Task: estimate the HSEsol result for Sn2Cd2SSe3 in R3m.
Answer: calculated Eg (direct) 0.572 eV

Task: estimate the RS-DDH result for MgHgSe2 in P-4m2 (+1.2% biaxial strain in the (001) plane).
Answer: calculated Eg (direct) 1.364 eV

Task: estimate the HSE06 result for YSc5N6 in P-3m1.
Answer: calculated Eg (direct) 1.849 eV

Q: What does HSE06 give for In2GaAlP4 in Pm (-3% uniaxial strain along [010], other dimensions held)?
A: The calculated Eg (direct) is 1.806 eV, the energy relative to the unstrained structure is 9.467 meV/atom and the uniaxial normal stress (compression negative) is -4.491 GPa.

Q: What does PBEsol give for Pb2O3 in P21/c (+3% uniaxial strain along [100], other dimensions held)?
A: The calculated Eg (direct) is 1.175 eV.

Q: What does r2SCAN give for Ba3PCl3 in Pm-3m?
A: The calculated Eg (direct) is 1.241 eV.

Q: What does DD-r2SCANH give for Ca2NH in P-3m1?
A: The calculated Eg (direct) is 3.204 eV.

Task: estimate the HSE06 result for ScGaAl2N4 in P-42m (+1% biaxial strain in the (001) plane).
Answer: calculated Eg (direct) 4.600 eV

Task: estimate the HSE06 result for Al3As2Sb in I-4m2 (-4.5% biaxial strain in (001), no Poisson relaxation).
Answer: calculated Eg (direct) 1.931 eV

Q: What does TPSSh give for AlN in Fm-3m (+2.4% shear strain between [110] and [001])?
A: The calculated Eg (direct) is 6.616 eV.
When AlN (F-43m) is measured, the smallest direct gap is 5.93 eV (film, spectroscopic ellipsometry).

Q: What does HSE06 give for w-BN ([1-100]–[11-20] shear strain: +3.38%)?
A: The calculated Eg (direct) is 9.608 eV, the energy relative to the unstrained structure is 8.915 meV/atom and the σ_shear is 14.49 GPa.
In the lab, BN (hexagonal (h-BN), P63/mmc) shows a smallest direct gap of 6.4 eV (film, 300 K, photocurrent spectroscopy).

Q: What does MVS give for Cd3SnS2Te2 in P3m1 (external pressure of 6 GPa)?
A: The calculated Eg (direct) is 1.303 eV.

Q: What does r2SCAN-L give for NaIH6 in R-3m?
A: The calculated Eg (direct) is 1.534 eV.

Q: What does r2SCAN give for SrMgAsO4F in C2/c?
A: The calculated Eg (direct) is 4.997 eV.

Task: estimate the r2SCAN+D3(BJ) result for BS in P-3m1 (lattice fixed to that of BSe).
Answer: calculated Eg (direct) 2.812 eV

Q: What does HISS give for Pb2TeBr2 in R-3m (lattice fixed to that of Pb2SeBr2)?
A: The calculated Eg (direct) is 2.399 eV.